Calculated properties

DFT-r2SCAN gives CuVO3 (Im-3) a d(log moment)/d(log volume) of 2.18 and a modulus of hydrostatic compression of 242 GPa.
r²SCAN+rVV10 gives hexagonal Y3Sc3RuBi2 (#189) a d(log moment)/d(log volume) of 4.78 and a modulus of hydrostatic compression of 72.0 GPa.
DFT-r2SCAN gives CoRhIrPt (P4mm) a d(log moment)/d(log volume) of 1.30 and a modulus of hydrostatic compression of 269 GPa.
DFT-r2SCAN gives Co2NiRh (I-4m2) a d(log moment)/d(log volume) of 0.49 and a modulus of hydrostatic compression of 219 GPa.
DFT-r2SCAN gives Co2MnAl (P4/mmm) a d(log moment)/d(log volume) of 0.51 and a modulus of hydrostatic compression of 197 GPa.
DFT-r2SCAN predicts that cubic NbCo4Pt (#216) has a d(log moment)/d(log volume) of 0.81 and a modulus of hydrostatic compression of 226 GPa.
DFT-r2SCAN gives tetragonal MgTi2FeIr2Ga2 (#115) a d(log moment)/d(log volume) of 1.38 and a modulus of hydrostatic compression of 171 GPa.
r²SCAN+U predicts that monoclinic CaMn2SbO4 (#15) has a d(log moment)/d(log volume) of 0.09 and a modulus of hydrostatic compression of 109 GPa.
DFT-r2SCAN predicts that FeGe2 (I4/mcm) has a d(log moment)/d(log volume) of 1.61 and a modulus of hydrostatic compression of 116 GPa.
DFT-r2SCAN gives VCo3Zn2 (Cmmm) a d(log moment)/d(log volume) of 2.18 and a modulus of hydrostatic compression of 164 GPa.
DFT-r2SCAN gives tetragonal La2VIr4Si3 (#115) a d(log moment)/d(log volume) of 2.85 and a modulus of hydrostatic compression of 171 GPa.
r²SCAN+U gives monoclinic Li2Ni3(P2O7)2 (#14) a d(log moment)/d(log volume) of -0.01 and a modulus of hydrostatic compression of 90.8 GPa.
DFT-r2SCAN gives Mn3Co4Ge6 (Cmm2) a d(log moment)/d(log volume) of 1.21 and a modulus of hydrostatic compression of 142 GPa.
DFT-r2SCAN predicts that orthorhombic PrMnSi2 (#63) (remark: 4f moments left out) has a d(log moment)/d(log volume) of 1.23 and a modulus of hydrostatic compression of 82.1 GPa.
DFT-r2SCAN predicts that orthorhombic NiPdPt (#63) has a d(log moment)/d(log volume) of 0.13 and a modulus of hydrostatic compression of 195 GPa.
DFT-r2SCAN predicts that rhombohedral SrRu3O12 (#161) has a d(log moment)/d(log volume) of 0.03 and a modulus of hydrostatic compression of 12.0 GPa.
DFT-r2SCAN gives tetragonal V2CrCoIr2Al2 (#115) a d(log moment)/d(log volume) of 2.58 and a modulus of hydrostatic compression of 210 GPa.
DFT-r2SCAN gives orthorhombic ScFeZn (#74) a d(log moment)/d(log volume) of 1.09 and a modulus of hydrostatic compression of 95.5 GPa.
DFT-r2SCAN predicts that trigonal ordered Sc4.5In1.5N (#164) has a d(log moment)/d(log volume) of 0.72 and a modulus of hydrostatic compression of 90.7 GPa.
DFT-r2SCAN gives tetragonal Sc2ZrZn3 (#123) a d(log moment)/d(log volume) of 0.78 and a modulus of hydrostatic compression of 91.3 GPa.
DFT-r2SCAN gives tetragonal Zr5Mn4Cu (#123) a d(log moment)/d(log volume) of 0.86 and a modulus of hydrostatic compression of 87.9 GPa.
r²SCAN+rVV10 gives Y6RuBi2 (P-62m) a d(log moment)/d(log volume) of -0.30 and a modulus of hydrostatic compression of 63.4 GPa.
DFT-r2SCAN predicts that monoclinic IrPt6Zn (#12) has a d(log moment)/d(log volume) of 6.63 and a modulus of hydrostatic compression of 260 GPa.
r²SCAN+rVV10 gives Sr6PtBi2 (P-62m) a d(log moment)/d(log volume) of 0.81 and a modulus of hydrostatic compression of 32.4 GPa.
r²SCAN+rVV10 gives trigonal YbMn2Sb2 (#164) a d(log moment)/d(log volume) of 0.26 and a modulus of hydrostatic compression of 51.0 GPa. In the lab, it shows a bulk modulus of 42.17 GPa (single crystal, single-crystal XRD in a diamond anvil cell).
r²SCAN+U predicts that monoclinic Sr6Co2RuO12 (#12) has a d(log moment)/d(log volume) of 0.64 and a modulus of hydrostatic compression of 120 GPa.
DFT-r2SCAN gives hexagonal LaCrGe3 (#194) a d(log moment)/d(log volume) of 1.43 and a modulus of hydrostatic compression of 76.5 GPa.
DFT-r2SCAN gives hexagonal La3CrAl3Ge2 (#189) a d(log moment)/d(log volume) of 0.77 and a modulus of hydrostatic compression of 69.3 GPa.
DFT-r2SCAN gives tetragonal Zr5Cu4Al (#123) a d(log moment)/d(log volume) of 1.13 and a modulus of hydrostatic compression of 121 GPa.
DFT-r2SCAN gives tetragonal Ti4VIn3 (#123) a d(log moment)/d(log volume) of 5.05 and a modulus of hydrostatic compression of 108 GPa.
DFT-r2SCAN predicts that tetragonal LaCoIrP2 (#119) has a d(log moment)/d(log volume) of 12.1 and a modulus of hydrostatic compression of 120 GPa.
DFT-r2SCAN gives tetragonal Ti4Mo (#87) a d(log moment)/d(log volume) of 5.22 and a modulus of hydrostatic compression of 120 GPa.